Computed values

At the PET-OMat-S (machine-learned potential) level, a 2D sheet of VReS4 shows a formation energy from the elements of -0.78 eV atom⁻¹.
At the r²SCAN+rVV10 level, ZrSnS2Se2 (P2/m) (remark: doubtful: it includes the strain energy of another functional's geometry) shows a formation energy from the elements of -1.06 eV atom⁻¹.
At the PET-MAD-S 1.6 (machine-learned potential) level, Li3In2 (R-3m, No. 166) shows a formation energy from the elements of -0.38 eV atom⁻¹. Experiment gives Li3In2 (R-3m) a formation enthalpy of -130.5 kJ/mol (298 K, solution calorimetry in liquid tin).
According to vdW-DF2, PdPtS2 (I4_122, No. 98) has a formation energy from the elements of -0.55 eV atom⁻¹.